Computed values

According to r2SCAN meta-GGA, EuHCl (space group P4/nmm) has an electron effective mass for density of states calculations of 0.43 m_0, a CB effective density of states at 300 K of 7e+18 cm^-3, an energy separation to the next conduction band of the same spin of 1.14 eV, an exchange splitting between the conduction band minima of the two spin channels of 0.46 eV and an E(VB) − E(VB−1) in the spin channel of the valence-band maximum of 0.00 eV. According to r2SCAN shifted to the HSE06 gap, K2Na2Eu4Nb2O13 (space group C2/c) has a static index of refraction (electronic only) of 1.88, an ε_inf of 3.52, a real part of the complex refractive index at 589 nm of 1.92, a zero-frequency electronic birefringence Δn(0) of 0.028, a birefringence at 589 nm of 0.038 and a νd of 21. Measurements on InBr (Cmcm) find a volume of 32.67 Å³/atom (diffraction). At the r2SCAN+rVV10 level, InBr (space group Cmcm) shows a mean atomic volume of 31.1 Å³ per atom. According to r2SCAN meta-GGA, ZrPdAu4 (space group C2/m) has a bare plasma frequency ωpl of 3.51 eV, an RMS Fermi velocity of 5.23 ×10⁵ m/s, a bulk resistivity × electron mean free path of 22.5 ×10⁻¹⁶ Ω m², a minimum plasma frequency of 3.29 eV, a Drude plasma energy (maximum over directions) of 3.69 eV and a best-axis ρλ of 20.7 ×10⁻¹⁶ Ω m².